Simulation summary

LaBi2O4Cl (space group P4/mmm); HSE06; calculated Eg: 2.2 eV; vs observed: LaBi2O4Cl (P21/c): band gap = 2.79 eV (powder, optical absorption edge)